Calculated properties

Compound & Symmetry & Case & observed & Functional & Result \\
\hline
HgInO2 & R-3m & - & - & PBEsol & crystal density 9.105 g cm⁻³; mean NN distance 2.215 Å; cell parameter a 3.287 Å; c lattice constant 20.32 Å; mean bond length between the Hg site and its 2 nearest neighbours 2.298 Å \\
ordered Ga0.25Al0.75N & P3m1 & +3% biaxial strain in the (0001) plane & Ga0.25Al0.75N (alloy, wurtzite, P63mc): band gap = 5.25 eV (film, 300 K, deep-UV photoluminescence) & GW (G0W0 from PBE) & calculated E_g 4.40 eV \\
Cd5ZnS5Se & P3m1 & - & - & Stillinger-Weber (force field) & frequency of the lowest Γ-point optical mode (negative values denote imaginary frequencies) 41.11 cm-1 \\
CuAlSiSe4 & I-4 & - & - & PBE & calculated E_g 1.66 eV \\
CsCl-type RuAl & - & - & bulk modulus = 208 GPa (polycrystal, experimental column of Table 8) & CHGNet 0.3.0 (machine-learned potential) & bulk modulus B_0 202 GPa \\
θ-Al2O3 & C2/m & +1.6% biaxial strain in the (001) plane & Al2O3 (C2/m): a = 11.86, c = 5.63 Å (powder, X-ray diffraction, on the paper's own axes); unstrained Al2O3 (θ, monoclinic, C2/m): density = 3.56 g/cm³ & PBEsol & cell parameter a 12.02 Å; unit cell dimension b 2.970 Å; c lattice constant 5.599 Å; crystal density 3.497 g cm⁻³; mean NN distance 1.801 Å; distance from oxygen to the closest atom in its first coordination shell 1.764 Å \\
ZrTa2C3 & P-3m1 & - & - & r2SCAN & average volume per atom 11.7 Å³ per atom \\
Zn5S2Se2Te & R3m & - & - & MS2 & calculated minimum vertical band gap 0.662 eV \\
Pb2FeNbO6 & Pmm2 & spins ferromagnetic & PbFe0.5Nb0.5O3 (alloy, rhombohedral perovskite, R3): ordered moment = 2.55 μB (polycrystal, for Fe, 4.2 K, neutron diffraction) & LAK & maximum local spin moment 4.162 μB \\
SrI2 & Fm-3m & - & - & PW91 & shear modulus (VRH average) 7.63 GPa; VRH-averaged elastic modulus E 20.71 GPa; elastic stiffness coefficient c11 50.93 GPa; elastic stiffness coefficient c12 10.86 GPa; elastic stiffness coefficient c44 3.46 GPa \\
ordered Zn0.25Cd0.75Te & P-43m & -2.4% uniaxial strain along [110] & - & bond-order (force field) & E_strained − E_unstrained 2.896 meV per atom; uniaxial stress σ (positive in tension) -1.179 GPa \\
Co2PtNi & C2/m & +2.4% biaxial strain in the (001) plane & - & SCAN & density of electronic states g(E) within roughly 0.2 eV on either side of the Fermi level 0.760 states/eV per atom; mean carrier speed at the Fermi energy 3.940 10⁵ m/s; DOS spin polarization near E_F -56.05 %; maximum local spin moment 2.050 μB \\